First-principles data

K2PtC2 (11-20) surface (P-3m1), thickness t = 10.4 Å | PBE | ionization energy: 2.29 eV
GaAlO3 (R3m), freestanding sheet, 1-layer | LDA (remark: doubtful) | ionization energy: 6.44 eV
rock salt strontium telluride (110) surface (Fm-3m), thickness t = 9.4 Å | PW91 | ionization energy: 4.28 eV
TiSn2S6 (C2/m), freestanding sheet, 1-layer | PBE+D3(BJ) | ionization energy: 6.39 eV
ordered Cd0.2Hg0.2Zn0.6S (11-20) surface (R3m), thickness t = 5.9 Å | PBEsol | ionization energy: 6.01 eV
PbSi9 (R3m), (11-20) surface, 5.9 Å film | r2SCAN | ionization energy: 4.07 eV
KO4Cl, (001) film, about 7 Å thick, with Se for the outermost O | LAK | ionization energy: 6.03 eV
ordered ZnS0.4Se0.4Te0.2 (100) surface (I-4m2), thickness t = 8.1 Å | HSE06 | ionization energy: 5.84 eV
4H-SiC (P63mc), (10-10) surface, 8.0 Å film, hydrogen-capped | PBEsol | ionization energy: 5.02 eV
LaBiI6, freestanding sheet | HSE06 | ionization energy: 7.36 eV
Sn3S5Se (R3), freestanding sheet, 1-layer | PBEsol+D3(BJ) (remark: doubtful) | ionization energy: 6.59 eV
2H-germanium carbide (10-10) surface, slab thickness 16.9 Å, H-passivated | PBE | ionization energy: 4.33 eV
Tl3AsSe3 (thallium arsenic selenide) (R3m), (11-20) face, thickness t = 9.8 Å | WC | ionization energy: 4.58 eV
ordered Ga0.8Al0.2As (010) surface (Cm), thickness t = 8.2 Å | PBE | ionization energy: 5.06 eV
MoSeTe, freestanding sheet | LDA (remark: doubtful) | ionization energy: 5.75 eV
β-tin nitride (0001) surface, thickness t = 6.9 Å | PBEsol | ionization energy: 5.27 eV; vs experiment: Sn3N4 (Fd-3m): ionisation energy 5.9 eV (film)